DFT results

Calculations on Li2Ir (P-3m1) with r2SCAN meta-GGA yield a K0 of 76 GPa.
With r2SCAN meta-GGA, we obtain for VPdSi (Pnma) a K0 of 160 GPa.
With r2SCAN meta-GGA, we obtain for tetragonal AuKS2 (P4/mbm) a K0 of 29 GPa.
Calculations on orthorhombic RhScGe (Pnma) with r2SCAN meta-GGA yield a K0 of 147 GPa.
With r2SCAN meta-GGA, we obtain for orthorhombic NiSi2P3 (Imm2) a K0 of 116 GPa.
Calculations on rhombohedral KAsF6 (R-3) with r2SCAN meta-GGA yield a K0 of 21 GPa.
With r2SCAN+U, we obtain for orthorhombic FeBiO3 (Pnma) a K0 of 148 GPa. In the lab, FeBiO3 (R3c) shows a bulk modulus of 100 GPa (powder, synchrotron XRD in a diamond anvil cell at room temperature).
With r2SCAN+rVV10, we obtain for monoclinic AlCsTe2 (C2/c) a K0 of 14 GPa.
With r2SCAN meta-GGA, we obtain for tetragonal CoMgSi (P4/nmm) a K0 of 112 GPa.
With DFT (PBE), we obtain for MoPt2 (Immm) a K0 of 274 GPa.
With r2SCAN+rVV10, we obtain for rhombohedral BiTl3S3 (R3m) a K0 of 25 GPa.
Calculations on Ir3Hg2Zn (P4/mmm) with r2SCAN meta-GGA yield a K0 of 198 GPa.
Calculations on elpasolite-type AlNaCs2F6 with DFT (PBE) yield a K0 of 36 GPa.
Calculations on monoclinic NbLiNa2O4 (P21) with r2SCAN meta-GGA yield a K0 of 37 GPa.
Calculations on orthorhombic FeWP (Pnma) with r2SCAN meta-GGA yield a K0 of 306 GPa.
With r2SCAN meta-GGA, we obtain for rhombohedral AgPtPd2 (R-3m) a K0 of 179 GPa.
With r2SCAN meta-GGA, we obtain for LiMg3ScO5 (R3m) a K0 of 111 GPa.
Calculations on orthorhombic Ta2ScGdB6 (Pmn21) with r2SCAN meta-GGA yield a K0 of 202 GPa.
Calculations on tetragonal PbTl3XeF5 (P4/nmm) with r2SCAN+rVV10 yield a K0 of 16 GPa.
With r2SCAN meta-GGA, we obtain for orthorhombic ScY2C4S (Immm) a K0 of 114 GPa.
Calculations on HgAu2O4 (I41/a) with r2SCAN meta-GGA yield a K0 of 112 GPa.
With r2SCAN meta-GGA, we obtain for tetragonal AlMoTi2 (I4/mmm) a K0 of 156 GPa.
With DFT (PBE), we obtain for PrFe2Si2 (I4/mmm) a K0 of 123 GPa.
Calculations on hexagonal Ni3W (P63/mmc) with r2SCAN meta-GGA yield a K0 of 265 GPa.
With r2SCAN+rVV10, we obtain for orthorhombic PaON (Pnma) (no spin) a K0 of 206 GPa.
With r2SCAN meta-GGA, we obtain for orthorhombic Ru2Ni2Hf3Si4 (Imm2) a K0 of 198 GPa.
Calculations on GdHSe (P-6m2) with r2SCAN meta-GGA yield a K0 of 85 GPa.
Calculations on NaIn5Se5S3 (R3m) with r2SCAN+rVV10 yield a K0 of 57 GPa.
Calculations on tetragonal V2TaTiC4 (I4/mmm) with r2SCAN meta-GGA yield a K0 of 306 GPa.
With r2SCAN meta-GGA, we obtain for tetragonal Rh2CaP2 (I4/mmm) a K0 of 146 GPa.
With DFT (PBE), we obtain for rhombohedral TlRbO2 (R-3m) a K0 of 69 GPa.
Calculations on CaPtZn2 (Cmcm) with r2SCAN meta-GGA yield a K0 of 58 GPa.